First-principles data

According to rev-vdW-DF2, trigonal Sn4C9Si3 (P3m1, trigonal) (at 4 GPa) has an electronic density of states near the Fermi level (within about 0.4 eV) of 0.164 states/eV per atom.
At the PBE level, NbCd3 (Pm-3m) shows an enthalpy of formation of 0.13 eV/atom.
According to PBE0@PBE, monoclinic NaHSeO4 (sodium hydrogen selenate) (P2_1/c, monoclinic) (on the lattice of NaHSO4) has a computed E_g of 6.74 eV.
At the PBE level, Ta3NbO10 (Pmm2) (-1% biaxial strain in the (100) plane) shows a maximum first-shell bond length around niobium of 2.079 Å and an out-of-plane strain normal to (100) of 0.183 %.
According to r2SCAN, rhombohedral Y2PbTiO6 (R32, rhombohedral) (remark: doubtful: it includes the strain energy of another functional's geometry) has an enthalpy of formation of -2.94 eV/atom.
At the PBE level, FePt (R-3m) (remark: doubtful: it includes the strain energy of another functional's geometry) shows an enthalpy of formation of -0.12 eV/atom. Measurements on FePt (P4/mmm) find a formation enthalpy of -45.9 kJ/mol (give or take 0.02).
At the PBE level, rhombohedral TaNb5C6 (R32, rhombohedral) (at 3 GPa) shows a V/N of 11.5 Å³ per atom.
According to LDA, tetragonal Cs2CdPbBr6 (P4/mmm, tetragonal) (-1.5% biaxial strain in the (100) plane) has a V/N of 34.3 Å³ per atom.
According to vdW-DF-cx, Zn2SnGeO6 (R3) (+1.6% biaxial strain in the (0001) plane, other dimensions held) has a conduction-band effective mass of 0.18 m_e.
At the PBEsol level, HfZrV2Si4 (Pmm2) shows a V/N of 15.3 Å³ per atom.
At the PBE level, orthorhombic ordered Hf0.75Ti0.25N (Cmmm, orthorhombic) shows a computed E_g of 0.00 eV.
According to PBE, monoclinic MgGeZn2O4 (Cm, monoclinic) has a conduction-band effective mass of 0.66 m_e.
According to PET-OMat-S (machine-learned potential), tetragonal AgAuNi2In8 (P422, tetragonal) has an arithmetic mean of the Voigt and Reuss shear moduli of 13.81 GPa, a VRH Young's modulus of 38.72 GPa, a C11 of 92.62 GPa, a C12 of 52.27 GPa, a C13 of 51.18 GPa and a C33 of 96.00 GPa.
According to PET-OMat-S (machine-learned potential), an isolated sheet of TiSeTe has an average two-dimensional elastic modulus E_2D of 44.09 N/m.
According to LDA, monoclinic Ru3ZrN4 (C2/m, monoclinic) has an enthalpy of formation of -0.53 eV/atom.
At the PBE level, cubic ordered Na0.5K1.5S (Fd-3m, cubic) shows a conduction-band effective mass of 0.32 m_e.
At the PBEsol level, NbTaSeTe3 (P3m1) shows an electronic density of states near the Fermi level (within about 0.2 eV) of 1.001 states/eV per atom.
According to GFN1-xTB (tight binding), trigonal ordered WZrS2.5Se1.5 (P3m1, trigonal) (remark: doubtful: it relaxed to a cell whose proportions differ from the given one's by over 8%) has a C33 of 80.65 GPa and a C44 of 7.33 GPa.
According to r2SCAN, tetragonal Ce3ZrO8 (P4/mmm, tetragonal) has an enthalpy of formation of -3.74 eV/atom.
At the revPBE level, orthorhombic MgPb (Pmma, orthorhombic) (+3% biaxial strain in the (001) plane) shows an electronic density of states near the Fermi level (within about 0.2 eV) of 0.455 states/eV per atom and a mean in-plane normal stress in the tension-positive convention of 0.839 GPa.
According to PET-MAD-S 1.6 (machine-learned potential), monoclinic Cd3S2Se (C2/m, monoclinic) (-3.6% biaxial strain in the (001) plane) has a V/N of 20.3 Å³ per atom.
According to MACE-MPA-0 (machine-learned potential), tetragonal Mo5B2Si (I4/mcm, tetragonal) (-1.2% biaxial strain in the (001) plane) has a V/N of 12.4 Å³ per atom. Experimentally, unstrained Mo5B2Si (I4/mcm) has a volume of 12.46 Å³/atom (diffraction).
At the PBE level, δ-WN (P-6m2) (+3% biaxial strain in the (0001) plane, other dimensions held) shows an electronic density of states near the Fermi level (within about 0.2 eV) of 0.564 states/eV per atom, a mean magnitude of the group velocity on the Fermi surface of 6.457 10⁵ m/s, a strain energy per atom of 43.98 meV per atom and a mean in-plane normal stress in the tension-positive convention of 21.17 GPa.
At the PBEsol level, trigonal In5GaAs5Sb (P3m1, trigonal) shows a V/N of 28.3 Å³ per atom.
At the r2SCAN level, trigonal Ga6PAs2Sb3 (P3m1, trigonal) shows a computed E_g of 0.00 eV.
At the rigid-ion Morse (force field) level, trigonal ordered Mg0.5Zn0.5O (P3m1, trigonal) shows an arithmetic mean of the Voigt and Reuss shear moduli of 34.36 GPa, a VRH Young's modulus of 94.92 GPa and an E − E(Pmn21) of -20.84 meV per atom.
At the PBE level, ErCo3C4 (P63/m) shows a cell parameter a of 7.761 Å and a lattice parameter c of 3.136 Å.
According to optB88-vdW, cubic CoV2 (Fm-3m, cubic) has a V/N of 14.2 Å³ per atom.
According to PBEsol, Nb6As5P (C2) (+1% biaxial strain in the (001) plane) has a cell parameter a of 4.889 Å, a cell parameter along the b axis of 11.64 Å, a lattice parameter c of 7.625 Å, a theoretical density of 7.774 g/cm3, a mean nearest-neighbor separation of 2.576 Å and a minimum distance from As to its nearest neighbors of 2.582 Å.
At the PBEsol level, Nb4Zn3Al6Si3 (Pmm2) (+2% biaxial strain in the (010) plane) shows an electronic density of states near the Fermi level (within about 0.4 eV) of 0.290 states/eV per atom, a strain energy per atom of 8.526 meV per atom and a mean in-plane normal stress in the tension-positive convention of 4.495 GPa.
According to MACE-MPA-0 (machine-learned potential), tetragonal KScNb2O6 (P4/mmm, tetragonal) has a minimum optical phonon frequency ω_min at the Γ point (imaginary modes negative) of -273.0 cm⁻¹.
At the r2SCAN level, tetragonal Sr2AsH (P4/mmm, tetragonal) (remark: doubtful) shows an electronic density of states near the Fermi level (within about 0.2 eV) of 0.022 states/eV per atom.